{"compound": "SnGe3TeSe3", "space_group": "#6", "system": "(001)-plane biaxial strain: +0.8%", "method": "rVV10", "V/N [Å3/atom]": 28}
{"compound": "YSc2AlN4", "space_group": "#8", "system": "(001)-plane biaxial strain: +2%", "method": "DFT-PBEsol", "V/N [Å3/atom]": 12}
{"compound": "MnGeO4", "space_group": "#65", "method": "DFT (LDA)", "remark": "not the ground state", "V/N [Å3/atom]": 9}
{"compound": "ZnCrAlO4", "space_group": "#74", "method": "PBE+U", "V/N [Å3/atom]": 10}
{"compound": "MgZn7O8", "space_group": "#6", "method": "PET-OMAD-S+D3(BJ) (machine-learned potential)", "V/N [Å3/atom]": 12}
{"compound": "MgGeN2", "space_group": "R-3m", "method": "PET-OMat-S (machine-learned potential)", "V/N [Å3/atom]": 10}
{"compound": "Ba2N", "space_group": "#166", "experimental value": "volume = 35.03 Å³/atom (293 K, diffraction)", "method": "r²SCAN+D3(BJ)", "V/N [Å3/atom]": 35}
{"compound": "SiGe", "space_group": "#44", "system": "(001)-plane biaxial strain: -1%", "method": "DFT (LDA)", "V/N [Å3/atom]": 22}
{"compound": "ScBAl2N4", "space_group": "Pm", "method": "PW91", "V/N [Å3/atom]": 10}
{"compound": "HfZr2NbO8", "space_group": "#115", "method": "DFT-PBEsol", "V/N [Å3/atom]": 11}
{"compound": "BaAl2ZrO6", "space_group": "#155", "system": "under 1.5 GPa pressure", "method": "rigid-ion Morse (force field)", "V/N [Å3/atom]": 11}
{"compound": "Zr2CoRuNi2Si4", "space_group": "C222", "method": "DFT-PBE", "V/N [Å3/atom]": 14}